Ba3Ca3Bi2SbH3 (space group R32) by MACE-MPA-0 (machine-learned potential) (remark: without LO-TO splitting) => maximum zone-center phonon frequency (no LO-TO splitting) 731 cm^-1
MgIn2P2 (space group R-3m) by PBEsol (remark: without LO-TO splitting) => maximum zone-center phonon frequency (no LO-TO splitting) 277 cm^-1
GeSi5 (space group P2/m) by PBEsol (remark: without LO-TO splitting) => maximum zone-center phonon frequency (no LO-TO splitting) 503 cm^-1
silver copper indium selenide AgCuIn2Se4 (space group I-4), shear strain of +3% between the [001] and [100] directions by r²SCAN (remark: without LO-TO splitting) => maximum zone-center phonon frequency (no LO-TO splitting) 211 cm^-1
Sr3AlO (space group Pm-3m), on the lattice of Sr3InO by PBEsol (remark: without LO-TO splitting) => maximum zone-center phonon frequency (no LO-TO splitting) 221 cm^-1
CdCN2 (space group R-3m) by N12 (remark: doubtful: differences from other cells or methods may come from unequal k-meshes, smearings or other settings; without LO-TO splitting) => maximum zone-center phonon frequency (no LO-TO splitting) 2137 cm^-1
ordered Zn0.75Hg0.25Sn2 (space group Pm-3m) by MACE-MPA-0 (machine-learned potential) (remark: without LO-TO splitting) => maximum zone-center phonon frequency (no LO-TO splitting) 124 cm^-1
niobium arsenide NbAs2 (space group C2/m) by optPBE-vdW (remark: without LO-TO splitting) => maximum zone-center phonon frequency (no LO-TO splitting) 275 cm^-1; vs experiment: highest zone-centre phonon = 300 cm⁻¹ (monoclinic, single crystal, 10 K, polarized Raman scattering)
hafnium ruthenium silicide Hf2RuSi2 (space group Immm) by PBEsol (remark: without LO-TO splitting) => maximum zone-center phonon frequency (no LO-TO splitting) 464 cm^-1
magnesium vanadium oxide MgVO3 (space group Cmcm), [001] axis strained uniaxially by -1% by HISS (remark: without LO-TO splitting) => maximum zone-center phonon frequency (no LO-TO splitting) 1046 cm^-1
Mg-Ru-Sn compound MgRuSn (space group Pmmm), at the lattice parameters of MgRuGa by HISS (remark: without LO-TO splitting) => maximum zone-center phonon frequency (no LO-TO splitting) 385 cm^-1
ordered CaZnGe0.5Sn0.5 (space group P-6m2) by r²SCAN (remark: without LO-TO splitting) => maximum zone-center phonon frequency (no LO-TO splitting) 234 cm^-1
ordered HgS0.75Te0.25 (space group P-4m2) by Stillinger-Weber (force field) (remark: without LO-TO splitting) => maximum zone-center phonon frequency (no LO-TO splitting) 344 cm^-1
ordered Hf0.75Ti0.25O2 (space group C2/m), -1.6% biaxial strain parallel to (001) by r2SCAN+D3(BJ) (remark: without LO-TO splitting) => maximum zone-center phonon frequency (no LO-TO splitting) 822 cm^-1
cesium lithium zinc fluoride CsLiZnF6 (space group P312) by PBEsol (remark: without LO-TO splitting) => maximum zone-center phonon frequency (no LO-TO splitting) 458 cm^-1
ordered Sr0.5Ca0.5Rh2Sn2 (space group Cmmm) by PET-OMAD-S (machine-learned potential) (remark: without LO-TO splitting) => maximum zone-center phonon frequency (no LO-TO splitting) 232 cm^-1